DFT results

Experiment gives PtSn2 (Fm-3m) a volume of 22.19 Å³/atom (diffraction).
Q: What does DFT-r2SCAN give for fluorite-type PtSn2 in Fm-3m?
A: The volume is 22.7 Å³ per atom.